* V4Zn5 (I4/mmm), +1.6% biaxial strain in the (001) plane: LDA V/N 12.9 Å³/atom; vs experiment: unstrained V4Zn5 (I4/mmm): volume = 14.22 Å³/atom (diffraction)
* LaLuSc2O6 (P4/mmm): MACE-MPA-0 (machine-learned potential) V/N 13.1 Å³/atom
* GeSi4 (R3m), ε_[11-20] = -2.25%, uniaxial: Tersoff (force field) V/N 20.3 Å³/atom
* CuAl intermetallic (Fd-3m): MACE-MPA-0 (machine-learned potential) V/N 13.7 Å³/atom; vs experiment: CuAl (C2/m): volume = 14.03 Å³/atom (diffraction)
* Ni3Al4 intermetallic (C2/m): PBE V/N 14.5 Å³/atom
* titanium lead carbide Ti2PbC (P63/mmc), (0001) biaxial strain, ε = +1.5%: PET-OMAD-S (machine-learned potential) V/N 15.5 Å³/atom
* TaNbO5 (Pm): MACE-MPA-0 (machine-learned potential) (remark: doubtful) V/N 14.3 Å³/atom
* cadmium antimonide Cd3Sb2 (Pn-3m): r2SCAN V/N 30.9 Å³/atom
* Co6PtMn intermetallic (P4/mmm): PBEsol V/N 11.0 Å³/atom
* SiGe (Cm), (010) biaxial strain, ε = -1%: PET-MAD-S 1.6 (machine-learned potential) V/N 21.1 Å³/atom
* Ti2Nb3C2N3 (R3m), under 6 GPa pressure: PBEsol V/N 10.1 Å³/atom
* cubic Laves phase YAl2: MACE-MPA-0 (machine-learned potential) V/N 20.4 Å³/atom
* potassium lithium gallium oxide K2Li3GaO4 (P21/c), (001) biaxial strain, ε = -1.6%: PET-OMat-S+D3(BJ) (machine-learned potential) V/N 11.9 Å³/atom
* hafnium germanide Hf3Ge2 (P4/mbm), (110) biaxial strain, ε = -1%: CHGNet 0.3.0 (machine-learned potential) V/N 18.9 Å³/atom
* R8 Si (R-3): GFN1-xTB (tight binding) V/N 19.9 Å³/atom; vs experiment: Si (Fd-3m): volume = 20.02 Å³/atom (298 K, diffraction)
* FeSi-type RuSi (P213), at 1.5 GPa: PBEsol V/N 12.8 Å³/atom
* indium gallium aluminum antimonide InGaAl2Sb4 (Cm): r2SCAN V/N 30.7 Å³/atom
* Fe2PtNi9 (P4/mmm): EAM (force field) V/N 11.2 Å³/atom
* rock-salt ScN (Fm-3m): r2SCAN V/N 11.5 Å³/atom; vs experiment: volume = 11.39 Å³/atom (diffraction)
* mitrofanovite Pt3Te4 (R-3m), (0001) biaxial strain, ε = +2%: r2SCAN+rVV10 V/N 24.2 Å³/atom; vs experiment: unstrained Pt3Te4 (R-3m): volume = 23.21 Å³/atom (diffraction)
* lithium sodium oxide LiNaO2 (P4/mmm): PBEsol V/N 10.9 Å³/atom
* MnFeNi2 intermetallic (Pmmm), (100) biaxial strain, ε = +1%: PET-OMat-S (machine-learned potential) V/N 11.9 Å³/atom
* Y3InGa2N6 (P3m1): r2SCAN V/N 15.5 Å³/atom
* Sc2O3 (R-3c): PBEsol V/N 11.5 Å³/atom; vs experiment: Sc2O3 (Ia-3): volume = 11.92 Å³/atom (diffraction)
* nickel platinum silicide Ni3PtSi4 (Pm), ε_[001] = -1.2%, uniaxial: PBEsol V/N 12.6 Å³/atom
* Zr2CO (P4/mmm): PBE V/N 12.6 Å³/atom
* strontium titanium molybdenum oxide Sr2TiMoO6 (I4/m): CHGNet 0.3.0 (machine-learned potential) V/N 12.8 Å³/atom
* Ca2CuO2Cl2 (I4/mmm): PBEsol V/N 15.6 Å³/atom; vs experiment: volume = 15.99 Å³/atom (diffraction)
* Sn2GeTe3 (P-3m1), (0001) biaxial strain, ε = +1%: MACE-MPA-0 (machine-learned potential) V/N 31.0 Å³/atom
* Nb3Si4As2 (C222): PBEsol V/N 14.9 Å³/atom
* niobium molybdenum nitride NbMoN2 (Pnnm): PBEsol V/N 10.3 Å³/atom
* MgPt (P213): PBEsol V/N 15.9 Å³/atom